Calculated properties

DFT-HSE06 predicts that GaVO3 (P21/m, no. 11) has a theoretical band gap Eg of 3.4 eV.
DFT-r2SCAN predicts that BaZnF4 (Pnma) has a me* of 0.54 m₀.
DFT-r2SCAN gives Ca2Ag12Ga5 (R-3m) a calcium 3d density of states at the Fermi energy per eV per calcium atom of 0.35, a silver 4d density of states at the Fermi energy per eV per silver atom of 0.038, a gallium 4s density of states at the Fermi energy per eV per gallium atom of 0.063 and a gallium 4p density of states at the Fermi energy per eV per gallium atom of 0.30.
r2SCAN shifted to the HSE06 gap gives CuNbN2 (R-3m, no. 166) a theoretical absorption onset relative to the band gap of 0.30 eV, a direct absorption onset at α = 10 μm⁻¹ of 1.58 eV, an absorption coefficient at 589 nm from direct transitions of 32 per μm and a theoretical maximum power conversion efficiency of a 0.5 μm thick solar cell from direct absorption of 24.0 %.
DFT-r2SCAN predicts that Hf3Pd4Al (P4/mmm, no. 123) has a density of states at the Fermi level of 0.63 per eV per atom.
r2SCAN+U predicts that Rb2CrF5 (Pnma) has a ⟨μ_spin(Cr)⟩ including induced moments of 3 μ_B.
r2SCAN+rVV10 predicts that C5H8CuO5 (P21/c, no. 14) has a volume of 9 Å3/atom. Experimentally, it has a volume of 8.87 Å³/atom (294 K, diffraction).
r2SCAN+rVV10 predicts that Na3Ho2SbSe6 (C2/m, no. 12) has a nearest-neighbour bond length d(Ho–Se) of 2.85 Å, a nearest-neighbour bond length d(Sb–Se) of 2.87 Å and a nearest-neighbour bond length d(Na–Se) of 2.98 Å.